BeI2 (I41/acd): calculated and measured properties

Lattice constant a
- calculated, HSEsol: 12.54 Å
- calculated, optB88-vdW: 12.21 Å
- calculated, vdW-DF-cx: 12.09 Å
- calculated, r²SCAN+D3: 12.25 Å
- calculated, DFT-PBEsol: 12.41 Å
- calculated, OFR2: 12.23 Å
- calculated, r²SCAN+rVV10: 12.16 Å
- calculated, r²SCANh: 12.71 Å
- calculated, LAK: 12.54 Å
- calculated, HSE06+D3: 11.88 Å
- calculated, DFT (LDA): 11.79 Å
- calculated, rVV10: 12.17 Å
- calculated, SCAN: 12.6 Å
- calculated, DFT-r2SCAN: 12.7 Å
- expt.: 12.19 Å (diffraction)

Lattice constant c
- calculated, r²SCAN-L: 21.19 Å
- calculated, DFT (LDA): 21.13 Å
- calculated, DFT-PBEsol: 21.02 Å
- calculated, r²SCANh: 21.15 Å
- calculated, DFT-r2SCAN: 21.23 Å
- calculated, r²SCAN0: 21.1 Å
- calculated, MS2: 21.03 Å
- calculated, r²SCAN+D4: 21.27 Å
- calculated, r²SCAN+D3: 21.33 Å
- calculated, OFR2: 21.23 Å
- calculated, vdW-DF-cx: 21.41 Å
- calculated, revPBE+D3: 21.59 Å
- calculated, HSE06+D3: 21.13 Å
- calculated, rev-vdW-DF2: 21.5 Å
- expt.: 21.325 Å (diffraction)

Volume
- calculated, r²SCAN+D4: 33.95 Å³/atom
- calculated, r²SCAN0: 35.41 Å³/atom
- calculated, SCAN: 35.02 Å³/atom
- calculated, r²SCAN+rVV10: 32.96 Å³/atom
- calculated, revPBE+D3: 30.88 Å³/atom
- calculated, PET-OMat (a learned potential that was trained on PBE), at its own relaxed structure and not DFT's: 38.37 Å³/atom
- calculated, LAK: 35.17 Å³/atom
- calculated, rev-vdW-DF2: 32.64 Å³/atom
- calculated, DFT-PBEsol: 33.75 Å³/atom
- calculated, DFT-r2SCAN: 35.68 Å³/atom
- calculated, PBE+D3: 32.18 Å³/atom
- calculated, vdW-DF-cx: 32.59 Å³/atom
- calculated, DFT (LDA): 30.62 Å³/atom
- calculated, optB88-vdW: 33.21 Å³/atom
- expt.: 33.01 Å³/atom (diffraction)